{"formula": "rhombohedral BaHf(BO3)2", "sg": "No. 148", "xc": "r2SCAN", "volume [Å³/atom]": 13.0, "expt.": "BaHf(BO3)2 (R3c): volume 13.00 Å³/atom (295 K, diffraction)"}
{"formula": "tetragonal Fe2Co", "sg": "No. 139", "xc": "r2SCAN", "volume [Å³/atom]": 11.5}
{"formula": "orthorhombic NaAgZnCl4", "sg": "No. 74", "xc": "r2SCAN", "volume [Å³/atom]": 23.1}
{"formula": "vuagnatite (CaAlSiO4(OH))", "xc": "r2SCAN", "volume [Å³/atom]": 9.5, "expt.": "volume 9.51 Å³/atom (diffraction)"}
{"formula": "hexagonal Zr2PdGa3", "sg": "No. 194", "xc": "r2SCAN", "volume [Å³/atom]": 17.0}
{"formula": "monoclinic erbium orthoniobate", "xc": "r2SCAN", "volume [Å³/atom]": 12.0}
{"formula": "monoclinic Ca2CuRh3O8", "sg": "No. 8", "xc": "r²SCAN+U", "volume [Å³/atom]": 12.7}
{"formula": "monoclinic Ca2NiPtO6", "sg": "No. 14", "xc": "r²SCAN+U", "volume [Å³/atom]": 11.3}